{"formula": "FeSi-type ruthenium monosilicide", "sg": "P213", "measured": "density = 8.25 g/cm³ (FeSi type), a = 4.706 Å", "xc": "GGA-PBEsol", "density [g/cc]": 8.314, "mean NN distance [angstrom]": 2.380, "unit cell dimension a [angstrom]": 4.690, "average distance from the Ru site to its 13 nearest neighbors [angstrom]": 2.683}
{"formula": "SnPb2S3", "sg": "Immm", "case": "ε_biax = +4.5% in the (001) plane", "xc": "GGA-PBEsol", "remark": "without LO-TO splitting", "highest phonon wavenumber at q = 0 (without LO–TO splitting) [1/cm]": 209}
{"formula": "In2GaAlAs4", "sg": "Pmm2", "case": "-0.8% biaxial strain in the (100) plane", "xc": "GGA-PBE", "theoretical minimum direct band gap [eV]": 0.469}
{"formula": "LaFe3Si2", "sg": "P6/mmm", "case": "lattice parameters set to LaRu3Si2 values", "xc": "GGA-PBE", "net magnetization [μB per atom]": 0.59}
{"formula": "linzhiite (iron disilicide)", "case": "under uniaxial strain of -1.5% in the [100] direction", "xc": "PET-OMat-S (machine-learned potential)", "remark": "without LO-TO splitting", "highest phonon wavenumber at q = 0 (without LO–TO splitting) [1/cm]": 535}
{"formula": "Sn3SSe5", "sg": "P3m1", "measured": "Sn3SSe5 (alloy, P-3m1): optical gap = 1.41 eV (300 K, piezoreflectance)", "xc": "r²SCAN", "theoretical energy gap [eV]": 0.78}
{"formula": "CdZnSc4O8", "sg": "F-43m", "xc": "GGA-PBEsol", "remark": "without LO-TO splitting", "highest phonon wavenumber at q = 0 (without LO–TO splitting) [1/cm]": 648}
{"formula": "orthorhombic calcium chloride", "sg": "Pnnm", "case": "ε_biax = +1.2% in the (010) plane", "measured": "unstrained CaCl2 (Pnnm): band gap = 10.5 eV (single crystal, XPS and quantum yield)", "xc": "HSE06@PBE", "remark": "doubtful: the cell may not be fully relaxed", "theoretical minimum direct band gap [eV]": 6.833}
{"formula": "Al4TeSeS2", "sg": "P3m1", "case": "under 1.5 GPa pressure", "xc": "r2SCAN+D3(BJ)", "mean atomic volume [A^3/atom]": 23.6}
{"formula": "GaAlP2", "sg": "P3m1", "case": "lattice parameters set to GaAlAs2 values", "xc": "GGA-PBE", "elastic stiffness c33 [GPa]": 115.1, "elastic stiffness c44 [GPa]": 36.89, "ν_VRH": 0.130, "v_L (polycrystal) [km s⁻¹]": 5.998, "transverse wave speed c_T in a polycrystalline solid [km s⁻¹]": 3.911, "Debye temperature from elastic wave velocities [K]": 444.8}
{"formula": "Li4CoCuIn2", "sg": "R3m", "xc": "MACE-MPA-0 (machine-learned potential)", "elastic stiffness c44 [GPa]": 24.97}
{"formula": "CdZnSeS", "sg": "I212121", "xc": "GGA-PBE", "formation energy [eV/atom]": -0.69}
{"formula": "MnIn4", "sg": "Im-3m", "xc": "DFT-LDA", "mean atomic volume [A^3/atom]": 21.9}
{"formula": "hcp copper", "xc": "GGA-PBE", "remark": "doubtful: it includes the strain energy of another functional's geometry", "total energy with respect to the face-centered cubic phase [meV/atom]": 7.61}
{"formula": "Ba6In5N", "sg": "R-3c", "case": "(11-20) biaxial strain, ε_∥ = -3.6%, ε_⊥ = 0", "xc": "GGA-PBE", "strain energy per atom [meV/atom]": 20.32, "mean in-plane stress (negative in compression) [GPa]": -2.538}
{"formula": "CoNi3O4", "sg": "P2/m", "xc": "GGA-PBEsol", "mean atomic volume [A^3/atom]": 8.8}